When GeO2 (P3221) is measured, the band gap is 6.6 eV (hexagonal, quartz type). hexagonal germanium oxide was studied in DFT-PBE, where its calculated band gap equals 3.48 eV.
TaNbO5(010) surface in P2_1/m (9.6 Å thin film) was studied in DFT-r2SCAN, where its calculated band gap equals 2.46 eV.
Experiment gives Au (Fm-3m) a band gap of 0 eV (a metal, no gap). Au in Fm-3m was studied in r2SCAN+SOC, where its calculated band gap equals 0.00 eV.
The (010) surface of GeSiO4 in Cmmm (9.2 Å film) was studied in DFT (LDA), where its calculated band gap equals 1.99 eV.
A (10-10)-oriented surface of rubidium hexafluorostannate (Rb2SnF6) in P-3m1 (10.7 Å thin film) was studied in HSE06@PBE, where its calculated band gap equals 7.64 eV.
zinc-blende tin carbide in F-43m was studied in DFT (LDA), where its calculated band gap equals 0.63 eV.
A (111) thin film of lithium telluride (Li2Te) (~11 Å thick) was studied in HSE03, where its calculated band gap equals 3.40 eV.
As measured, C (phase not stated) has a band gap of 5.47 eV (indirect). carbon (C) in R-3 was studied in HSE06@PBE, where its calculated band gap equals 4.67 eV.
beta-germanium(IV) nitride was studied in HSE06@PBE, where its calculated band gap equals 3.64 eV.
When bulk LiZnPS4 (I-4) is measured, the optical gap is 3.38 eV (at an unstated temperature). Within HSE06@PBE, a (100)-oriented surface of lithium zinc thiophosphate (LiZnPS4) in I-4 (11.4 Å thin film) is found to have a calculated band gap of 3.78 eV.
Within DFT-PBEsol, CdPbO2(010) surface in P2_1/m (4.0 Å thin film) is found to have a calculated band gap of 2.25 eV.
In the lab, bulk Ta2O5 (phase not stated) shows a band gap of 4.0 eV. The (001) surface of Ta2O5 in C2/m (10.3 Å film) was studied in DFT (LDA), where its calculated band gap equals 1.98 eV.